Crystal	Symmetry	Case	Functional	Remark	Net magnetic moment [μB/atom]	experimental value
Mo4GaSe8	F-43m	+1.6% biaxial strain in the (001) plane	DFT (PBE)	doubtful: the smearing may have much effect on the result	0.1	-
L10 FePt	P4/mmm	+0.5% biaxial strain in the (001) plane	DFT (r2SCAN)	-	1.8	unstrained FePt (P4/mmm): net moment 1.7 μB/atom
Sc-Cr-Ga compound ScCrGa2	P4/mmm	-	DFT (PBEsol)	not the ground state	0.7	-
NiAs-type CrSb	P63/mmc	-	DFT (PBE)	-	1.4	-